Calculated properties

When Er2NiGe6 (Amm2) is calculated with a learned potential, Reuss's bound at 300 K, on a structure that the potential relaxed and DFT didn't, the Reuss-averaged bulk modulus BR at 300 K (ML potential) is 87.7 GPa. When CsSrBi (P4/nmm) is calculated with HSE06 hybrid DFT, the calculated band-gap energy is 1.40 eV. When HfSn2S6 (P-3m1) is calculated with HSE06 hybrid DFT, the calculated band-gap energy is 2.02 eV. When orthorhombic perovskite SmScO3 is calculated with r2SCAN meta-GGA (remark: 4f moments left out), the magnetic moment is 0.00 μ_B/atom. When CaSnP2S6 (Pc) is calculated with r2SCAN+rVV10, the magnetic moment is 0.00 μ_B/atom. We ran HSE06 hybrid DFT on MgIn2Te4 (I-4) and found that its calculated minimum direct energy gap is 2.03 eV and its calculated E_gap with SO coupling is 1.72 eV. When ordered Ga0.5Al0.5Cl2 (I41/a) (compare: mixture) is calculated with DFT (PBEsol), the volume calculated with the PBEsol functional is 25.66 Å³/atom and the PBEsol formation energy is -1.287 eV per atom. We ran DFT (PBEsol) on LaMg3Zn2 (P6/mmm) and found that its calculated density is 4.33 g cm⁻³ and its total DOS at the Fermi energy is 0.49 per eV per atom. When TaSiAs (P4/nmm) is calculated with rev-vdW-DF2, the volume per atom is 16.2 Å³/atom. Experiment gives TaSiAs (P4/nmm) a volume of 16.03 Å³/atom (diffraction). When CdSnP2 (Pna21) is calculated with HSE06 hybrid DFT, the calculated band-gap energy is 1.26 eV. As measured, CdSnP2 (chalcopyrite, I-42d) has a band gap of 1.17 eV. We ran HSE06+D3 on NaSbO2 (P21/m) and found that its magnetic moment is 0.00 μ_B/atom. When Na2TiO3 (C2/m) is calculated with r2SCAN meta-GGA (remark: without LO-TO splitting), the highest phonon wavenumber at q = 0 (without LO–TO splitting) is 632 cm^-1. When Ba2CuIrN2 (P42/mnm) is calculated with r2SCAN meta-GGA, the E_f is -0.49 eV per atom. We ran rev-vdW-DF2 on RbCu2S2 (Pnnm) and found that its calculated density is 3.69 g cm⁻³, its formation energy with respect to competing phases is 77 meV/atom and its total DOS at the Fermi energy is 0.43 per eV per atom. We ran a learned potential, quasi-harmonic to first order, on a structure that the potential relaxed and DFT didn't on Lu2ScPd3As3 (Amm2) and found that its mean linear thermal expansivity at 300 K calculated with a machine-learned force field (MLFF) is 12.6 ppm/K, its linear thermal expansivity α averaged over 300–1000 K with a machine-learned force field is 13.0 ppm/K, its average Grüneisen parameter at 300 K from a machine-learning potential is 2.15, its thermal pressure coefficient at 300 K from a machine-learning potential is 4.80 MPa/K, its lattice thermal expansion coefficient (1/a)(da/dT) at 300 K with an ML potential is 9.0 ppm/K and its linear thermal expansivity parallel to b at T = 300 K (machine-learned force field) is 12.8 ppm/K. When KPd2Te3 (R-3m) is calculated with r2SCAN+rVV10, the E_f is -0.59 eV per atom. When Ta2SiTe2 (R3m) is calculated with DFT (PBEsol), the magnetic moment is 0.00 μ_B/atom. When LiRe2Al4 (I4/mmm) is calculated with DFT (PBEsol), the calculated density is 8.02 g cm⁻³ and the total DOS at the Fermi energy is 0.83 per eV per atom. When PTeI (R3m) is calculated with HSE06+D3 (remark: without LO-TO splitting), the highest phonon wavenumber at q = 0 (without LO–TO splitting) is 340 cm^-1. When langasite-type Ca3Ga3TaSi2O14 is calculated with an optimally tuned hybrid (PBE-based, with a spin-orbit correction), the excess of the minimum direct energy gap over Eg as predicted by the optimally tuned hybrid is 0.10 eV. We ran PBE+D3, averaged at 300 K on Ca2BiO2Br3 (Cmcm) and found that its mean hole effective mass mh* is 2.39 m_0. When Ti5Re2Zn (P4/mmm) is calculated with r2SCAN meta-GGA, the calculated density is 9.05 g cm⁻³, the formation energy with respect to competing phases is 57 meV/atom, the E_coh is 5.28 eV per atom and the total DOS at the Fermi energy is 0.83 per eV per atom. We ran Boltzmann equation in r2SCAN+D4 on NbS2Cl2 (P-1) (temperature: 300) and found that its r2SCAN BTE lattice thermal conductivity at 300 K, averaged over x, y and z is 7.01 W/mK, its smallest principal value of the lattice thermal conductivity tensor at 300 K from the Boltzmann transport equation with r²SCAN is 1.08 W/mK and its relative coherence contribution to the lattice thermal conductivity at 300 K (BTE, r2SCAN) is 1 %. We ran DFT (PBEsol) on RbZn4As3 (P4/mmm) (carriers: holes, per-atom: 0.1) and found that its superconducting transition temperature at a doping of 0.1 holes per atom is 0.0 K, its superconducting transition temperature from anisotropic theory with 0.1 holes per atom is 0.0 K, its λ at 0.1 holes/atom is 0.29 and its ω_log at 0.1 holes/atom is 9.5 meV.